{"compound": "orthorhombic ZnSiN2", "space_group": "Pna21", "method": "HSE06@PBE", "calculated band gap [eV]": 4.69}
{"compound": "LaLuAl₂O₆", "space_group": "R32", "method": "r2SCAN", "mean electron effective mass [electron masses]": 1.48}
{"compound": "α-gallium(III) oxide", "space_group": "R3̄c", "system": "under biaxial strain of -1.5% in the (112̄0) plane", "method": "PBE", "remark": "doubtful", "hole mass (harmonic mean over directions) [m_e]": 1.377}
{"compound": "L12 AuCu₃", "space_group": "Pm3̄m", "method": "r2SCAN", "volume [Å³ per atom]": 13.0, "experiment": "volume 13.08 Å³/atom (diffraction)"}
{"compound": "Al₄BiAs₂Sb", "space_group": "R3m", "method": "MACE-MPA-0 (machine-learned potential)", "volume [Å³ per atom]": 27.0}
{"compound": "AgAl3", "space_group": "P-6m2", "method": "MACE-MPA-0 (machine-learned potential)", "volume [Å³ per atom]": 16.7}
{"compound": "ScLuO₃", "space_group": "P3m1", "system": "same cell size and shape as AlLuO₃", "method": "HSE06", "calculated smallest direct gap [eV]": 6.084}
{"compound": "SiGe", "space_group": "P21/m", "system": "-2.4% biaxial strain in the (001) plane", "method": "PBEsol", "calculated band gap [eV]": 0.00, "experiment": "Si0.5Ge0.5 (alloy, amorphous): optical gap 1.45 eV (film, hydrogenated a-Si,Ge:H, about 50 at.% Ge, glow discharge, Tauc plot)"}